Computed values

Calculations on MoWSTe<sub>3</sub> in P3m1, trigonal with HSEsol (remark: doubtful: the step to a band edge, which was taken from another method's bands, may not hold here) yield a calculated smallest direct gap of 0.568 eV.

With PBEsol0, we obtain for SnZr<sub>2</sub>Hf<sub>2</sub>O<sub>10</sub> in R-3m, rhombohedral a calculated smallest direct gap of 5.499 eV.

With AM05, we obtain for Al<sub>2</sub>Y<sub>3</sub>BN<sub>6</sub> in P3m1, trigonal a calculated smallest direct gap of 1.949 eV.

Calculations on ordered Sn<sub>0.25</sub>Si<sub>0.75</sub> in R3m, rhombohedral (+3% isotropic strain within the (0001) plane) with GW (G₀W₀@PBE) (remark: doubtful: the step to a band edge, which was taken from another method's bands, may not hold here) yield a calculated smallest direct gap of 0.465 eV.

Calculations on ordered Ge<sub>0.5</sub>Sn<sub>0.5</sub>O in P4mm, tetragonal with HSE06@PBE yield a calculated smallest direct gap of 2.611 eV.

With HSE06, we obtain for Al<sub>2</sub>NP in P-6m2, hexagonal a calculated smallest direct gap of 1.520 eV.

Calculations on TiZr<sub>2</sub>HfO<sub>8</sub> in I-42m, tetragonal (+0.5% axial strain in the [110] direction) with PBEsol yield a calculated smallest direct gap of 3.529 eV.

With HSE06, we obtain for AlScLa<sub>2</sub>Se<sub>6</sub> in P4/mmm, tetragonal a calculated smallest direct gap of 1.446 eV.

Calculations on 2H-Si<sub>0.5</sub>Ge<sub>0.5</sub> (+2.4% axial strain in the [11-20] direction) with HSE06 (remark: doubtful: the step to a band edge, which was taken from another method's bands, may not hold here) yield a calculated smallest direct gap of 0.752 eV.

With vdW-DF-cx+U, we obtain for calcite-type magnesium carbonate a calculated smallest direct gap of 5.611 eV.

With PBE0@PBE, we obtain for 4H-zinc sulfide in P6<sub>3</sub>mc, hexagonal (starting from P63mc structure 1) a calculated smallest direct gap of 3.951 eV. When it is measured, the band gap is 3.85 eV (4H).

With HSE06@PBE, we obtain for a 2D form of MoSe<sub>2</sub> (molybdenum diselenide) (under an in-plane biaxial strain of +0.5%) a calculated smallest direct gap of 1.869 eV.

With PBEsol, we obtain for AlInO<sub>3</sub> in R-3c, rhombohedral a calculated smallest direct gap of 2.174 eV.

With PBE0, we obtain for SnSi<sub>2</sub> in P3m1, trigonal a calculated smallest direct gap of 1.177 eV.

With LDA, we obtain for gamma-silicon nitride a calculated smallest direct gap of 3.438 eV. Experiment gives Si3N4 (Fd-3m) a band gap of 4.8 eV (c (cubic)).

Calculations on 24R-silicon carbide in R3m, rhombohedral (-0.5% isotropic strain within the (0001) plane) with PBEsol yield a calculated smallest direct gap of 2.704 eV. Experiment gives unstrained SiC (3C, F-43m) a smallest direct gap of 6.0 eV (298 K).

With HSE06, we obtain for ordered Cd<sub>0.25</sub>Zn<sub>0.75</sub>Se in P3m1, trigonal a calculated smallest direct gap of 2.022 eV. Measurements on Cd0.25Zn0.75Se (alloy, F-43m) find a band gap of 2.46 eV (film, 15 K, photoluminescence).

With LDA, we obtain for ordered Zr<sub>0.5</sub>Ti<sub>0.5</sub>O<sub>2</sub> in I-4m2, tetragonal (+1.2% axial strain in the [110] direction) a calculated smallest direct gap of 2.425 eV. In the lab, unstrained Zr0.5Ti0.5O2 (alloy, Pbcn) shows a band gap of 3.65 eV (diffuse reflectance at room temperature).

With MS2, we obtain for GeBi<sub>2</sub>Sb<sub>2</sub>Te<sub>7</sub> in P3m1, trigonal a calculated smallest direct gap of 0.305 eV.

Calculations on PtSn<sub>3</sub>S<sub>7</sub>Se in R3m, rhombohedral (+1% axial strain in the [0001] direction) with HSE06@PBE yield a calculated smallest direct gap of 1.518 eV.

With r²SCAN, we obtain for La3GeN3O2 in Fmm2 a calculated smallest direct gap of 2.404 eV.

Calculations on ScBN<sub>2</sub> in R3m, rhombohedral (in the unit cell of GaBN<sub>2</sub>) with HSE03 yield a calculated smallest direct gap of 3.882 eV.

With GW (G₀W₀@PBE), we obtain for TiSiO<sub>4</sub> (titanium orthosilicate) in P-42<sub>1</sub>m, tetragonal a calculated smallest direct gap of 3.372 eV.

Calculations on HgAsNI<sub>2</sub> in Amm2, orthorhombic (in the unit cell of HgPNI<sub>2</sub>) with HSE06@PBE yield a calculated smallest direct gap of 2.103 eV.